Computed values

compound  symmetry  system  expt.  functional  remark  result
SnGeSi<sub>4</sub>N<sub>8</sub>  Pm  +1.6% isotropic strain within the (001) plane  -  DFT (PBE)  -  V/N 12.1 Å^3/atom
RbH<sub>2</sub>PO<sub>3</sub>Te  Cm  at the lattice parameters of KH<sub>2</sub>PO<sub>3</sub>Te  -  DFT (PBEsol)  -  conduction-band effective mass 0.60 m_0
TiCo  P-6m2  -  TiCo (Pm-3m): formation enthalpy -82.6 kJ/mol (298 K, direct synthesis calorimetry)  DFT-LDA  -  formation enthalpy -0.06 eV/atom
potassium hexachloromolybdate(IV)  Fm-3m  +2.25% isotropic strain within the (111) plane  unstrained K2MoCl6 (Fm-3m): volume 26.55 Å³/atom (diffraction)  PET-OMat-S (machine-learned potential)  -  V/N 29.0 Å^3/atom
MgCd2HgS4  Cm  -  -  HSE06@PBE  -  computed minimum vertical band gap 2.070 eV
TiTa<sub>2</sub>Al<sub>9</sub>  Fmmm  -  -  PET-OMat-S (machine-learned potential)  without LO-TO splitting  highest Γ-point phonon frequency 372 cm⁻¹
ZrSn<sub>3</sub>S<sub>4</sub>Se<sub>4</sub>  P3m1  +1.2% isotropic strain within the (0001) plane  -  PET-MAD-S 1.6+D3(BJ) (machine-learned potential)  -  V/N 24.8 Å^3/atom
NiFe  Imma  -  -  SevenNet-0 (machine-learned potential)  -  formation enthalpy -0.04 eV/atom
Zn<sub>3</sub>STe<sub>2</sub>  P3m1  -  -  PET-OMat-S (machine-learned potential)  -  minimum optical phonon frequency ω<sub>min</sub> at the Γ point (imaginary modes negative) 37.21 cm⁻¹
tungsten  Im-3m  -1% isotropic strain within the (110) plane  -  EAM (force field)  -  strain energy per atom 5.762 meV atom⁻¹; avg. in-plane stress (+ = tension) -6.109 GPa
SrSnO<sub>2</sub>  Cmc2<sub>1</sub>  -  -  HSE06 hybrid DFT  -  computed band gap 1.60 eV
Nb4S3Se5  P3m1  +3% biaxial strain in the (0001) plane  -  PBE+D3(BJ)  doubtful: the average over energy may be far from the value at the Fermi level itself, and can even change the other way  density of states within about 0.4 eV of the Fermi energy 0.739 states/eV per atom
Hf<sub>2</sub>Nb<sub>2</sub>CrN<sub>5</sub>  R3m  -1.5% isotropic strain within the (0001) plane  -  DFT (PBEsol)  -  V/N 10.2 Å^3/atom
TaPb2CeO6  R3  -  -  MACE-MPA-0 (machine-learned potential)  -  formation enthalpy -2.44 eV/atom
CsCl-type ruthenium aluminide  -  -  bulk modulus 208 GPa  r2SCAN meta-GGA  -  bulk elastic modulus 224 GPa
Mg14SnSb  Amm2  -2.4% biaxial strain in the (001) plane  -  DFT (PBEsol)  -  lattice parameter along the a axis 9.839 Å; b-axis lattice constant 6.634 Å; cell parameter along the c axis 10.80 Å; ρ 2.735 g/cm^3; mean nearest-neighbor separation 3.066 Å; smallest first-neighbour distance of tin 3.071 Å
Y<sub>10</sub>Ge<sub>3</sub>Si<sub>3</sub>  P-62m  -0.75% uniaxial deformation along [0001]  -  PET-OMAD-S (machine-learned potential)  -  V/N 24.0 Å^3/atom
Ga2AlP3  I-4m2  on the lattice of Ga2AlAs3  -  HSE06@PBE  -  computed minimum vertical band gap 1.998 eV
Sn<sub>3</sub>SSe<sub>5</sub>  R3  +1.5% isotropic strain within the (0001) plane  -  PBE+D3(BJ)  -  ε<sub>⊥</sub> (normal to the (0001) plane) -1.795 %
barium ditelluride  I4/mcm  -  -  PBE0  -  computed minimum vertical band gap 2.494 eV
CuInSnO<sub>4</sub>  Pmc2<sub>1</sub>  -  -  HSEsol  -  computed band gap 0.00 eV
PZT 50/50  P4mm  -  -  mBJ  -  computed band gap 3.12 eV
PbCdS<sub>2</sub>  P3m1  at 4.5 GPa  -  DFT (PBE)  -  lattice parameter along the a axis 4.091 Å; cell parameter along the c axis 7.689 Å; ρ 5.717 g/cm^3; mean nearest-neighbor separation 2.566 Å; smallest first-neighbour distance of sulfur 2.496 Å; longest S bond length in the first coordination shell 2.732 Å
As<sub>4</sub>SeS  P3m1  -  -  DFT-LDA  doubtful: it includes the strain energy of another functional's geometry  formation enthalpy -0.04 eV/atom
tetragonal strontium stannate  -  -  -  rigid-ion Morse (force field)  without LO-TO splitting  highest Γ-point phonon frequency 860 cm⁻¹
Ta<sub>4</sub>Co<sub>7</sub>P<sub>6</sub>  Im-3m  -  -  DFT (PBE)  -  net magnetic moment μ 0.22 Bohr magnetons per atom
calcium cyanamide  R-3m  +0.5% isotropic strain within the (0001) plane  -  PBE0@PBE  -  computed band gap 5.55 eV
HfSiC<sub>2</sub>  P6<sub>3</sub>mc  at the lattice parameters of TiSiC<sub>2</sub>  -  DFT (PBEsol)  doubtful  relative permittivity ε<sub>r</sub> (electronic contribution, averaged over directions) 15.20
K<sub>4</sub>BePAs  R3m  applied [1-100]–[0001] shear of +3.38%  -  RPBE+D3  doubtful  harmonic mean of the directional hole effective masses 2.819 m_0
barium metasilicate  Amm2  -  -  DFT (PBEsol)  -  Debye temperature (elastic) 448.2 K
Cd2SSe  P4/mmm  +2% biaxial strain in the (001) plane, other dimensions held  -  DFT (PBEsol)  doubtful  density of states within about 0.2 eV of the Fermi energy 0.121 states/eV per atom
Hg3Sn2Se2Te3  I4mm  at 2 GPa  -  DFT (PBE)  -  density of states within about 0.2 eV of the Fermi energy 0.391 states/eV per atom